Computed values

Within r²SCAN+SOC, AuPd2Al4 (space group Cmmm) is found to have a formation energy of -0.7 eV per atom.

InBiO4 (space group Cmmm) was studied in LDA, where its formation energy equals -1.4 eV per atom.

CrB-type calcium monosilicide was studied in BEEF-vdW (remark: without LO-TO splitting), where its highest zone-center phonon frequency equals 366 cm⁻¹. Experimentally, CaSi (Cmcm) has a highest zone-centre phonon of 355.9 cm⁻¹ (film, micro-Raman at room temperature).

Within GGA-PBEsol, BaPbBiTaO6 (space group Cm) is found to have a bulk modulus of 109 GPa.

Zr2GeSiO8 (space group C2/m) was studied in BEEF-vdW, where its volume equals 11 Å³ per atom.

Within GGA-PBEsol, Ir2InPb (space group P4/mmm) (on the lattice of Ir2InGa) is found to have a lowest optical phonon at the zone centre (negative if imaginary) of 102.1 cm⁻¹.

ZrSeH2 (space group R3m) was studied in GGA-PBEsol, where its elastic constant C44 equals 49.85 GPa, its Poisson's ratio (Hill average) equals 0.234, its longitudinal speed of sound in a polycrystal equals 5.836 km/s, its transverse speed of sound in a polycrystal equals 3.440 km/s and its elastic Debye temperature equals 496.7 K.

Within HSE, TaIrPtZn (space group I-4m2) is found to have a density of states within about 0.2 eV of the Fermi level of 0.073 states/eV per atom, a shear modulus (Hill average) of 107.4 GPa, a Young's modulus (Hill average) of 283.3 GPa, an elastic constant C11 of 331.4 GPa, an elastic constant C12 of 234.9 GPa and an elastic constant C13 of 194.8 GPa.

In2AlGaSe4 (space group I-42m) was studied in rSCAN (remark: doubtful: it includes the strain energy of another functional's geometry), where its formation energy equals -0.7 eV per atom.

Within r²SCAN0, B20 RuGe (-1% uniaxial strain along [001]) (remark: doubtful) is found to have a theoretical band gap of 1.3 eV. As measured, unstrained RuGe (B20 cubic, P213) has a band gap of 0.15 eV (ceramic, electrical resistivity).

Within r²SCAN+D3(BJ)+SOC, Sc2GeSe (space group R-3m) is found to have a volume of 21 Å³ per atom.

wurtz-stannite Cu2CdSiS4 (+1.5% uniaxial strain along [010]) was studied in GGA-PBEsol (remark: without LO-TO splitting), where its highest zone-center phonon frequency equals 508 cm⁻¹.

AgPbSeF (space group P4/nmm) (-0.5% biaxial strain in the (001) plane) was studied in N12 (remark: without LO-TO splitting), where its highest zone-center phonon frequency equals 244 cm⁻¹.

La3AuGa2 (space group P4/mmm) (-2.25% biaxial strain in the (001) plane) was studied in r²SCAN, where its lowest optical phonon at the zone centre (negative if imaginary) equals 48.00 cm⁻¹.

LiZn2GaAl (space group I-4m2) was studied in r²SCAN+SOC, where its density of states within about 0.2 eV of the Fermi level equals 0.363 states/eV per atom.

Within HSE, germanium disulfide (space group P3_121) (-1.5% biaxial strain in the (0001) plane) is found to have a theoretical smallest direct gap of 3.067 eV, an energy relative to the unstrained cell of 2.057 meV/atom and a mean in-plane stress, positive in tension of -0.963 GPa.

Within r²SCAN+D3(BJ), IrTeBr (space group P3m1) (remark: without LO-TO splitting) is found to have a highest zone-center phonon frequency of 229 cm⁻¹.

BaP4 (space group P2_1/c) was studied in HSE, where its theoretical band gap equals 0.6 eV.

MgZn5S3Se3 (space group P3m1) (-1.2% biaxial strain in the (0001) plane) was studied in GGA-PBEsol, where its static dielectric constant equals 9.

Within PET-OMat-S (machine-learned potential), Zr2Ir3In2 (space group R-3m) is found to have a volume of 19 Å³ per atom.

silicon-III (-1.5% uniaxial strain along [001]) was studied in r²SCANh, where its energy relative to the unstrained cell equals 2.410 meV/atom and its uniaxial stress, positive in tension equals -2.807 GPa.

Cs3RbAs4H4 (space group P1) was studied in HSE, where its longest distance from Cs to its first shell of neighbours equals 3.137 Å.

Within HSE, In4Co4BiSb3 (space group P-43m) is found to have a volume of 19 Å³ per atom.

SrIn4AgPd2 (space group Immm) was studied in PET-OMat-S (machine-learned potential), where its volume equals 23 Å³ per atom.

Within HSE, TiNbC2 (space group Pmm2) (on the lattice of WNbC2) (remark: without LO-TO splitting) is found to have a highest zone-center phonon frequency of 605 cm⁻¹.

La2SSe2 (space group Immm) was studied in GGA-PBEsol, where its mean electron effective mass equals 0.65 electron masses.

Within LDA, NiC2N2SeS (space group Cm) (+3% uniaxial strain along [010], other dimensions held) is found to have a largest spin moment on one atom of 1.236 μB.

Within LDA, alpha-iron disilicide (+1% uniaxial strain along [001]) is found to have a lowest optical phonon at the zone centre (negative if imaginary) of 232.2 cm⁻¹.

Within PBEsol+U, calcium titanate (space group R-3) is found to have a theoretical smallest direct gap of 3.898 eV. In the lab, CaTiO3 (orthorhombic perovskite, Pnma) shows a smallest direct gap of 3.5 eV (Gamma-Gamma, approximate).

Within GGA-PBEsol, VNb2C2 (space group R-3m) is found to have an elastic constant C33 of 454.3 GPa, an elastic constant C44 of 116.8 GPa, a Drude plasma energy (mean over directions) of 4.732 eV, a Drude plasma energy (in the basal plane) of 4.583 eV, a Drude plasma energy (along c) of 5.019 eV and a resistivity times mean free path, ρλ (mean over directions) of 12.41 10⁻¹⁶ Ω m².

Within r²SCAN, InAl2P3 (space group P3m1) (+1% biaxial strain in the (0001) plane, other dimensions held) is found to have a mean distance to the nearest neighbour of 2.402 Å, a shortest distance from Al to its first shell of neighbours of 2.359 Å and a longest distance from Al to its first shell of neighbours of 2.429 Å.

Ru2Ni2GeSi (space group P4mm) was studied in HSE, where its formation energy equals -0.4 eV per atom.